When YRu3B2 (P6/mmm) is measured, the band gap is 0 eV (a metal, no gap).
Task: estimate the GGA-PBEsol result for YRu3B2 (No. 191).
Answer: computed Eg 0.0 eV